Within PBEsol, β-Ni4Mo (+1.5% biaxial strain in the (001) plane) (remark: without LO-TO splitting) is found to have a maximum zone-center phonon frequency (no LO-TO splitting) of 259 cm-1. Within vdW-DF2, CsH2N (space group Cm) (-1% biaxial strain in the (100) plane) (remark: without LO-TO splitting) is found to have a maximum zone-center phonon frequency (no LO-TO splitting) of 3290 cm-1. Within PET-OMat-S (machine-learned potential), Cu4AgTi (space group F-43m) (+4.5% shear strain between [001] and [110]) (remark: without LO-TO splitting) is found to have a maximum zone-center phonon frequency (no LO-TO splitting) of 354 cm-1. FeMn2Ti3 (space group P4/mmm) was studied in r2SCAN (remark: doubtful; without LO-TO splitting), where its maximum zone-center phonon frequency (no LO-TO splitting) equals 277 cm-1. PtBaSe6 (space group P-1) was studied in r2SCAN (remark: without LO-TO splitting), where its maximum zone-center phonon frequency (no LO-TO splitting) equals 267 cm-1. half-Heusler TiPtGe (space group F-43m) was studied in r2SCAN (remark: without LO-TO splitting), where its maximum zone-center phonon frequency (no LO-TO splitting) equals 248 cm-1. Al2Ga3AsSb4 (space group R3m) (-1.6% uniaxial strain along [0001]) was studied in PBEsol (remark: without LO-TO splitting), where its maximum zone-center phonon frequency (no LO-TO splitting) equals 332 cm-1. Within PET-OMat-S (machine-learned potential), SrScPt2Ga4 (space group Amm2) (remark: without LO-TO splitting) is found to have a maximum zone-center phonon frequency (no LO-TO splitting) of 217 cm-1. beta-AuSe was studied in rVV10 (remark: without LO-TO splitting), where its maximum zone-center phonon frequency (no LO-TO splitting) equals 207 cm-1. HgTe (space group F-43m) was studied in LDA (remark: without LO-TO splitting), where its maximum zone-center phonon frequency (no LO-TO splitting) equals 119 cm-1. As measured, HgTe (zinc blende, F-43m) has a highest zone-centre phonon of 116 cm⁻¹ (film, 1.5 K, resonant Raman scattering). Within HSE06, TaCrC (space group P3m1) (remark: without LO-TO splitting) is found to have a maximum zone-center phonon frequency (no LO-TO splitting) of 690 cm-1. Within HSE06, GaZnCa2 (space group Fm-3m) (on the lattice of Ca2AuGa) (remark: without LO-TO splitting) is found to have a maximum zone-center phonon frequency (no LO-TO splitting) of 198 cm-1. InB4P5 (space group R3m) was studied in PBEsol (remark: without LO-TO splitting), where its maximum zone-center phonon frequency (no LO-TO splitting) equals 799 cm-1. Within r2SCAN, PbNiRuCd (space group F-43m) (remark: without LO-TO splitting) is found to have a maximum zone-center phonon frequency (no LO-TO splitting) of 173 cm-1. Within SevenNet-0 (machine-learned potential), In5NP4 (space group R3m) (remark: without LO-TO splitting) is found to have a maximum zone-center phonon frequency (no LO-TO splitting) of 449 cm-1. rutile SnO2 (space group P42/mnm) (+1.6% uniaxial strain along [110]) was studied in PBEsol (remark: without LO-TO splitting), where its maximum zone-center phonon frequency (no LO-TO splitting) equals 720 cm-1. Experiment gives unstrained SnO2 (rutile, P42/mnm) a highest zone-centre phonon of 776 cm⁻¹ (B2g Raman). VNb3 (space group Cmcm) was studied in MACE-MPA-0 (machine-learned potential) (remark: without LO-TO splitting), where its maximum zone-center phonon frequency (no LO-TO splitting) equals 218 cm-1. Within r2SCAN, Ba4N2HBr (space group R-3m) (+0.75% biaxial strain in the (0001) plane) (remark: without LO-TO splitting) is found to have a maximum zone-center phonon frequency (no LO-TO splitting) of 719 cm-1. LuCuSe2 (space group P3m1) (on the lattice of CuGaSe2) was studied in HSE06 (remark: without LO-TO splitting), where its maximum zone-center phonon frequency (no LO-TO splitting) equals 238 cm-1. Pt2AuAg3 (space group P4/mmm) (at 3 GPa) was studied in CHGNet 0.3.0 (machine-learned potential) (remark: without LO-TO splitting), where its maximum zone-center phonon frequency (no LO-TO splitting) equals 164 cm-1. Within r2SCAN, In4Te3 (space group R-3m) (on the lattice of Bi4Te3) (remark: without LO-TO splitting) is found to have a maximum zone-center phonon frequency (no LO-TO splitting) of 116 cm-1. MgCaTe2 (space group R-3m) was studied in PET-OMAD-S (machine-learned potential) (remark: without LO-TO splitting), where its maximum zone-center phonon frequency (no LO-TO splitting) equals 250 cm-1. Within PET-OMat-S (machine-learned potential), GaPt2Mn (space group Fm-3m) (remark: without LO-TO splitting) is found to have a maximum zone-center phonon frequency (no LO-TO splitting) of 200 cm-1. Al4InSbAs4 (space group R3m) (+1% biaxial strain in the (11-20) plane) was studied in r2SCAN (remark: without LO-TO splitting), where its maximum zone-center phonon frequency (no LO-TO splitting) equals 373 cm-1. Within MACE-MPA-0 (machine-learned potential), Au2Mo (space group C2/c) (remark: without LO-TO splitting) is found to have a maximum zone-center phonon frequency (no LO-TO splitting) of 169 cm-1. Within HSE06, Cd2Cs2SSe2 (space group C2/m) (+2% biaxial strain in the (100) plane) (remark: without LO-TO splitting) is found to have a maximum zone-center phonon frequency (no LO-TO splitting) of 326 cm-1. Within PBEsol, Cs2RbMg3H9 (space group R-3m) (-2% uniaxial strain along [11-20]) (remark: without LO-TO splitting) is found to have a maximum zone-center phonon frequency (no LO-TO splitting) of 1300 cm-1. Within SevenNet-0 (machine-learned potential), ordered BaGa0.5Al3.5 (space group P-4m2) (remark: without LO-TO splitting) is found to have a maximum zone-center phonon frequency (no LO-TO splitting) of 265 cm-1. hexagonal ZrO (space group P-62m) (+5.4% shear strain between [0001] and [1-100]) was studied in PET-OMat-S (machine-learned potential) (remark: without LO-TO splitting), where its maximum zone-center phonon frequency (no LO-TO splitting) equals 555 cm-1. Within LDA, SnAg2CdTe4 (space group I-42m) (remark: without LO-TO splitting) is found to have a maximum zone-center phonon frequency (no LO-TO splitting) of 182 cm-1. Within r2SCAN, Sr4SbTe2Cl (space group I4/mmm) (+2.4% biaxial strain in the (100) plane) (remark: without LO-TO splitting) is found to have a maximum zone-center phonon frequency (no LO-TO splitting) of 145 cm-1. MnCuAgSiTe4 (space group I-4) was studied in PBEsol (remark: without LO-TO splitting), where its maximum zone-center phonon frequency (no LO-TO splitting) equals 329 cm-1.